Computed values

Crystal	Symmetry	Case	Method	Remark	Result	lab value
orthorhombic HfSi₆Ti₅	Pmmm, no. 47	-	PET-MAD-S 1.6 (machine-learned potential)	-	volume 15.0 Å3/atom	-
tetragonal Cu₂PtRh	P4/mmm, no. 123	-	PBE	-	density of states within about 0.2 eV of the Fermi energy 1.534 states/eV per atom; ⟨v_F⟩ 2.442 10⁵ m/s; spin polarisation near the Fermi level -12.42 %; maximum site-projected spin moment 0.295 μ_B	-
hexagonal aluminium phosphide	P-6m2, no. 187	-	r2SCAN	-	mass density 2.894 g/cc; average distance from each atom to its closest neighbor 2.553 Å; lattice parameter a 3.562 Å; lattice parameter c 3.027 Å; d_min(Al–any atom) 2.553 Å	AlP (cubic, F-43m): density = 2.4 g/cm³ (300 K)
trigonal Cs₄F₁₂PtRh	P-3m1, no. 164	-	HSE06+D3(BJ)	-	maximum site-projected spin moment 0.647 μ_B	-
tetragonal BaO₂Pb	P4/mmm, no. 123	-	MACE-MPA-0 (machine-learned potential)	without LO-TO splitting	highest phonon wavenumber at q = 0 (without LO–TO splitting) 255 1/cm	-
β-molybdenum monoboride	Cmcm, no. 63	-	WC	-	volume 10.3 Å3/atom	MoB (I41/amd): volume = 10.23 Å³/atom (diffraction)
monoclinic Cu₅In₃O₄	Cm, no. 8	at 3 GPa	PBE	-	theoretical band gap E_g 0.00 eV	-
tetragonal InN₂Sc	P-4m2, no. 115	-	PBEsol	without LO-TO splitting	highest phonon wavenumber at q = 0 (without LO–TO splitting) 588 1/cm	-